{"compound": "Ba2ThAg2Se5", "space_group": "C2/m", "system": "(100) surface, 19.0 Å film", "method": "r²SCAN", "calculated minimum direct band gap [eV]": 1.342}
{"compound": "LaSeF (lanthanum fluoride selenide)", "space_group": "P6_3/mmc, hexagonal", "system": "(11-20) surface plane, 4.2 Å film", "method": "HSE", "calculated minimum direct band gap [eV]": 2.748, "measured": "bulk LaSeF (P63/mmc): band gap 2.81 eV (powder, diffuse reflectance)"}
{"compound": "BiAs3Se6", "space_group": "P2_1/m, monoclinic", "system": "(010) surface plane, 5.7 Å film", "method": "LDA", "calculated minimum direct band gap [eV]": 0.540}
{"compound": "Te2As2S", "space_group": "P-1, triclinic", "method": "HSE06+D3(BJ)", "calculated minimum direct band gap [eV]": 0.545}
{"compound": "TaIrZn2", "space_group": "I-4m2, tetragonal", "method": "GGA-PBEsol", "remark": "doubtful: the gap is so narrow that the bands may be crossed or inverted", "calculated minimum direct band gap [eV]": 0.600}
{"compound": "MgCd2Zn2Se5", "space_group": "R3m, rhombohedral", "system": "(11-20) surface plane, 8.3 Å film", "method": "HSE03", "calculated minimum direct band gap [eV]": 2.464}
{"compound": "CdSnS2", "space_group": "P63mc", "system": "(11-20) surface, 10.2 Å film", "method": "HSE", "calculated minimum direct band gap [eV]": 2.156}
{"compound": "CaHOF", "space_group": "Pmn2_1, orthorhombic", "system": "(100) surface plane, 8.8 Å film", "method": "HSE", "calculated minimum direct band gap [eV]": 5.515}
{"compound": "LiMgCl2Br", "space_group": "P2_1/m, monoclinic", "system": "(010) surface plane, 11.3 Å film", "method": "sX-LDA", "calculated minimum direct band gap [eV]": 5.376}
{"compound": "Pb3Sn2SeTe4", "space_group": "Imm2, orthorhombic", "system": "(100) surface plane, 8.9 Å film", "method": "r2SCAN+rVV10", "calculated minimum direct band gap [eV]": 0.704}
{"compound": "SrAuP", "space_group": "P6_3/mmc, hexagonal", "system": "(11-20) surface plane, 6.5 Å film", "method": "sX-LDA", "calculated minimum direct band gap [eV]": 0.218}
{"compound": "chalcopyrite GaAlAs2", "space_group": "I-42d", "method": "GW (G0W0 from r2SCAN)", "calculated minimum direct band gap [eV]": 1.927}
{"compound": "SrCuSeF", "space_group": "P4/nmm, tetragonal", "system": "(100) surface plane, 8.0 Å film", "method": "GGA-PBEsol", "calculated minimum direct band gap [eV]": 1.227, "measured": "SrCuSeF (P4/nmm): band gap 2.8 eV (film, UV-vis-NIR optical transmission)"}
{"compound": "CaAgF3", "space_group": "R3c, rhombohedral", "method": "HISS", "calculated minimum direct band gap [eV]": 5.381}
{"compound": "NaMg2InSe4", "space_group": "I-42m, tetragonal", "method": "HSE", "calculated minimum direct band gap [eV]": 2.968}
{"compound": "tetragonal lithium lutetium fluoride", "method": "HSE", "calculated minimum direct band gap [eV]": 10.02, "measured": "band gap 10.4 eV (scheelite, single crystal)"}
{"compound": "Tl2SeCl2Br4", "space_group": "I4/m, tetragonal", "system": "(101) surface plane, 17.4 Å film", "method": "HSE", "calculated minimum direct band gap [eV]": 2.674}
{"compound": "SrCuInSe3", "space_group": "P2_1/m, monoclinic", "method": "OFR2", "calculated minimum direct band gap [eV]": 0.306}
{"compound": "corundum-type gallium oxide", "method": "rSCAN", "calculated minimum direct band gap [eV]": 3.695, "measured": "smallest direct gap 5.32 eV (corundum)"}
{"compound": "Zr2SSe3", "space_group": "Pmn21", "system": "sheet, 2 layers", "method": "rev-vdW-DF2", "calculated minimum direct band gap [eV]": 0.566}
{"compound": "YBO2Se", "space_group": "Cmc2_1, orthorhombic", "method": "GGA-PBEsol", "calculated minimum direct band gap [eV]": 2.741}
{"compound": "Al3BP3As", "space_group": "Pmm2, orthorhombic", "system": "(100) surface plane, 9.2 Å film", "method": "HSE", "calculated minimum direct band gap [eV]": 1.450}
{"compound": "Cd2OSe", "space_group": "Cmc2_1, orthorhombic", "system": "(110) surface plane, 10.8 Å film", "method": "HSE", "remark": "doubtful: the cells may differ in a second way, such as a distortion that only some of them made, so their differences needn't come from the stated change", "calculated minimum direct band gap [eV]": 1.592}
{"compound": "CaBe2P2", "space_group": "P-3m1, trigonal", "system": "(10-11) surface plane, 8.7 Å film", "method": "HSE", "calculated minimum direct band gap [eV]": 1.859}
{"compound": "SnSi3", "space_group": "Pmmn, orthorhombic", "method": "HSE", "calculated minimum direct band gap [eV]": 0.940}
{"compound": "FrLuSe2", "space_group": "R-3m", "method": "HSE12s", "calculated minimum direct band gap [eV]": 2.882, "harmonic mean of the directional hole effective masses [m₀]": 0.461}
{"compound": "tetragonal calcium tungstate", "system": "(101) surface plane, 9.5 Å film", "method": "HSE", "calculated minimum direct band gap [eV]": 6.050}
{"compound": "K2CaSn2S4", "space_group": "C2/m, monoclinic", "system": "(010) surface plane, 8.1 Å film", "method": "optPBE-vdW", "calculated minimum direct band gap [eV]": 1.357}
{"compound": "SnGe4Te5", "space_group": "Cm, monoclinic", "system": "(010) surface plane, 8.4 Å film", "method": "HSE06@PBE", "calculated minimum direct band gap [eV]": 0.898}
{"compound": "La2OS2", "space_group": "Cmc2_1, orthorhombic", "method": "HSE", "calculated minimum direct band gap [eV]": 3.168}
{"compound": "KGaPo2", "space_group": "I4/mcm, tetragonal", "system": "(101) surface plane, 5.5 Å film", "method": "HISS", "calculated minimum direct band gap [eV]": 2.443}
{"compound": "Cd2SPo", "space_group": "I-42d, tetragonal", "method": "revTPSS", "remark": "doubtful: the gap is so narrow that the bands may be crossed or inverted", "calculated minimum direct band gap [eV]": 0.142}